Simulation summary

We ran r²SCAN+rVV10 on Cl₅CsSr₂ (I4/mcm, no. 140) and found that its volume is 29.6 Å³/atom. We ran r2SCAN on Cu₃O₄ (Pnnm, no. 58) and found that its volume is 11.3 Å³/atom. We ran r2SCAN on LiC2N3 (Cmc21) and found that its volume is 6.2 Å³/atom. We ran r2SCAN on La2O2(SeO3) (Cmc21) and found that its volume is 16.1 Å³/atom. We ran r2SCAN on F₆Li₂RbY (P2₁, no. 4) and found that its volume is 12.7 Å³/atom. We ran r²SCAN+rVV10 on F₆LuMgRb (F4̄3m, no. 216) and found that its volume is 15.6 Å³/atom. When B₂Be (P6₃/mmc, no. 194) is calculated with r²SCAN+rVV10, the volume is 6.5 Å³/atom. When RbSnF3 (P63mc) is calculated with HSE06, the volume is 29.1 Å³/atom. In the lab, RbSnF3 (P21/c) shows a volume of 20.64 Å³/atom (296 K, diffraction). We ran r2SCAN on MnFe2Au (Fm-3m) and found that its volume is 14.3 Å³/atom. We ran r²SCAN+rVV10 on AcNaS₂ (I4₁/amd, no. 141) and found that its volume is 27.2 Å³/atom. We ran r2SCAN on Cu₂O₄P (C2/c, no. 15) and found that its volume is 11.7 Å³/atom. When TeZn (P3̄m1, no. 164) is calculated with r²SCAN+rVV10, the volume is 28.2 Å³/atom. Experiment gives TeZn (F-43m) a volume of 28.08 Å³/atom (diffraction). When B₄Co₁₁Nd₃ (P6/mmm, no. 191) is calculated with r2SCAN, the volume is 12.2 Å³/atom. In experiments on it, the volume is 12.37 Å³/atom (diffraction). We ran PBE on LuPtAuIn (F-43m) and found that its volume is 20.0 Å³/atom. When CuLiSe (P4/nmm, no. 129) is calculated with r2SCAN, the volume is 16.6 Å³/atom. When F₃Fe (P4/mbm, no. 127) is calculated with r²SCAN+U, the volume is 13.9 Å³/atom. In experiments on F3Fe (R-3c), the volume is 12.98 Å³/atom (diffraction).